Calculated properties

Within r2SCAN+rVV10, a (001)-oriented Zn₂CdMgTe₄ surface (I4̄) is found to have a surface energy of 0.5 J/m2.

rutile titanium(IV) oxide was studied in r2SCAN+U, where its bulk modulus equals 235 GPa. Experiment gives it a bulk modulus of 215.5 GPa (rutile, adiabatic, ultrasonic).

NaAgIn2Se4 (I-4) was studied in r2SCAN meta-GGA, where its net moment equals 0.0 μB/atom.

Within r2SCAN meta-GGA, Ga₂MgSc₂ (P4/mbm) is found to have an elongation of the equilibrium shape of 1, a flatness of the equilibrium shape of 1.02, a share of the equilibrium shape on its main form of face of 48 %, a mean surface energy of the equilibrium shape of 1.306 J/m², a formation energy of a 5 nm particle of -0.366 eV per atom and a sphericity of the equilibrium shape of 0.95.

Within r2SCAN+rVV10, ZnCd₂Se₃ (Cc) is found to have a volume of 26 Å³/atom.

HgTe (F-43m) was studied in r2SCAN meta-GGA, where its net moment equals 0.0 μB/atom.

OsReNb₂ (Fm3̄m) was studied in r2SCAN meta-GGA, where its net moment equals 0.0 μB/atom.

Sc5Sb3 (P63/mcm) was studied in r2SCAN meta-GGA, where its mean energy of a set of vacancies equals 1.15 eV.

Within r2SCAN meta-GGA, the (100) surface of Pb15MgTe16 (Im-3m) is found to have a surface energy of 0.2 J/m2.

Within r2SCAN meta-GGA, Zn₄SrO₅ (P3m1) is found to have an electronic permittivity by r2SCAN of 4.29.

Ga₃₁BiO₄₈ (P1) was studied in r2SCANh, where its net moment equals 0.0 μB/atom.

Ho₅PbTe₅ (C2/m) was studied in r2SCAN+rVV10, where its energy of the cheapest swap of two unlike atoms equals 0.87 eV.

Within harmonic phonons (r2SCAN, with PBEsol+U's Born charges), Ba16Zr7VO32 (P4/mmm) is found to have a lowest optical phonon at Γ (negative if imaginary) by r2SCAN of 49 cm⁻¹, a highest phonon at Γ without the LO shift by r2SCAN of 791 cm⁻¹, a lowest phonon among the waves that double the cell (negative if imaginary) by r2SCAN of 32 cm⁻¹, a most imaginary phonon (negative, or 0 if there is none) by r2SCAN of 0 cm⁻¹, a top of the phonon spectrum by r2SCAN of 791 cm⁻¹ and a mean phonon frequency by r2SCAN of 255 cm⁻¹.

Within r2SCAN meta-GGA, Be₂IrTi (Fm3̄m) is found to have a computed band gap of 0.0 eV.

MgTeO₄ (P2/c) was studied in r2SCAN meta-GGA, where its computed band gap equals 2.5 eV.

Within the study of adsorption in HSE06+D4 (starting from r2SCAN's structures), the (10-10) surface of HfN (P63/mmc) is found to have an adsorption energy of O by HSE06+D4 of -2.59 eV.

Within RPBE, a (100)-oriented ordered Ga₀.₂₅Al₀.₇₅Sb surface (P4̄3m) is found to have an adsorption energy of CO by RPBE of -0.10 eV.

Within r2SCAN+U, SnZr₈Fe₈Ca₁₂Si₃O₄₈ (I4̄) is found to have a bulk modulus of 124 GPa.

Within r2SCAN+U, CrSmGeO₅ (Pbam) (remark: 4f moments left out) is found to have a largest atomic moment of 2.38 μB, a magnetisation of 0.00 T and a lead of parallel spins over the best other order of -39 meV per magnetic atom.

Within HSE06+D3, bismuth tellurium bromide (P3m1) is found to have an energy of formation of -0.5 eV/atom. In the lab, BiTeBr (P3m1) shows a formation enthalpy of -127.2 kJ/mol (298 K, from decomposition vapour pressure data).

Within HSE06, as a correction to r2SCAN+rVV10, a (001)-oriented Ag₃RbTe₂ surface (C2/m) is found to have an ionisation energy by HSE06 of 2.96 eV and an electron affinity by HSE06 at the most stable face of 1.96 eV.

Co₃Sr₂O₈ (R3̄m) was studied in r2SCAN meta-GGA, where its volume equals 12 Å³/atom.

Mn₂TaB₄ (Immm) was studied in r2SCAN meta-GGA, where its shear modulus equals 217 GPa and its Young's modulus equals 510 GPa.

a (010)-oriented Ac₄GeTe₃ surface (Cmmm) was studied in DFT-LDA, where its surface energy equals 0.6 J/m2.

R-diniobium pentoxide (C2/m) was studied in G0W0 from r2SCAN (with r2SCAN's spin-orbit coupling added), where its computed least direct gap by G0W0 with spin-orbit coupling equals 4.73 eV and its computed excess of the least direct gap over the band gap by G0W0 with spin-orbit coupling equals 0.65 eV.

Within r2SCAN+rVV10, Zr2Be17 (R-3m) is found to have a shear modulus of 152 GPa and a Young's modulus of 329 GPa. Experimentally, it has a Young's modulus of 310 GPa (266 K).

Within r2SCAN+rVV10, In2AsTe (P4/mmm) is found to have a density of 6.90 g/cm³, an energy above competing phases of 158 meV/atom, a cohesive energy of 2.96 eV/atom and a states at Fermi level of 0.22 per eV per atom.

Ga3O3N (R-3m) was studied in r2SCAN meta-GGA, where its volume equals 10 Å³/atom.

Within r2SCAN meta-GGA, La7YNb24O72 (Cm) is found to have a net moment of 0.0 μB/atom.

The (001) surface of Co(SCN)2 (C2/m) was studied in the study of adsorption in HSE06 (starting from r2SCAN+rVV10's structures), where its adsorption energy of CO by HSE06 equals 0.00 eV.

LaNi2In (Pmma) was studied in r2SCAN meta-GGA, where its net moment equals 0.0 μB/atom.

a (100)-oriented Pt₅LaGe₂ surface (Immm) was studied in r2SCAN meta-GGA, where its work function equals 4.5 eV.